DFT results

Q: What does LAK give for BaNi3Zn2 [#191]?
A: The density of states within about 0.2 eV of the Fermi level is 0.453 states/eV per atom.

Task: estimate the r2SCAN result for Cu2ZnPbTe4 [I-42m].
Answer: formation energy -0.24 eV/atom

Q: What does r2SCAN give for ordered Al2STe0.5Se1.5 [#1]?
A: The volume is 25.7 Å³/atom.

Task: estimate the WC result for La3ZnIn2 [#123] (under biaxial strain of +2.25% in the (001) plane).
Answer: density of states within about 0.2 eV of the Fermi level 0.889 states/eV per atom, energy relative to the unstrained cell 4.981 meV/atom and mean in-plane stress, positive in tension 1.180 GPa

Q: What does r2SCAN give for HfS2 [Fd-3m]?
A: The density is 5.850 g/cm³, the mean distance to the nearest neighbour is 2.543 Å, the lattice constant a is 10.33 Å and the mean distance from Hf to its 6 nearest neighbours is 2.543 Å.
Measurements on HfS2 (P-3m1) find a density of 6.03 g/cm³.

Q: What does PBEsol give for Mg2LaYZn4In2 [#21]?
A: The volume is 21.1 Å³/atom.

Task: estimate the PBEsol result for ZrZn2Ga [#139].
Answer: elastic constant C13 72.85 GPa, elastic constant C33 127.2 GPa, elastic constant C44 25.50 GPa, Drude plasma energy (mean over directions) 5.753 eV, Drude plasma energy (in the basal plane) 5.378 eV and Drude plasma energy (along c) 6.438 eV

Task: estimate the vdW-DF-C09 result for ordered Sr0.5Ca0.5O [#166] (remark: without LO-TO splitting).
Answer: highest zone-center phonon frequency 460 cm-1

Q: What does PET-MAD-S 1.6 (machine-learned potential) give for AgAlS2 [#166]?
A: The volume is 19.7 Å³/atom.
Experiment gives AgAlS2 (P3m1) a volume of 18.14 Å³/atom (diffraction).

Q: What does M05 give for K3HCl2 [#164] (ε_[11-20] = +1.5%, uniaxial)?
A: The calculated smallest direct gap is 6.161 eV.

Q: What does LDA give for ordered LiIn0.5Ga0.5Se2 [#121]?
A: The calculated band gap is 1.24 eV.

Q: What does PET-MAD-S 1.6 (machine-learned potential) give for Nb2Cu [#11] (remark: without LO-TO splitting)?
A: The highest zone-center phonon frequency is 227 cm-1.

Task: estimate the HSE06 result for AgGaTe2 [R3m] (on the lattice of AgInTe2).
Answer: lowest optical phonon at the zone centre (negative if imaginary) 37.10 cm⁻¹

Task: estimate the HSEsol result for LuCuSi [#186].
Answer: lowest optical phonon at the zone centre (negative if imaginary) 108.0 cm⁻¹

Task: estimate the PET-MAD-S 1.6 (machine-learned potential) result for OsRuP4 [#10].
Answer: bulk modulus 155 GPa

Task: estimate the PBEsol result for CuAl2-type Ta2Ni (at the lattice parameters of Ta2Si).
Answer: density of states within about 0.2 eV of the Fermi level 1.104 states/eV per atom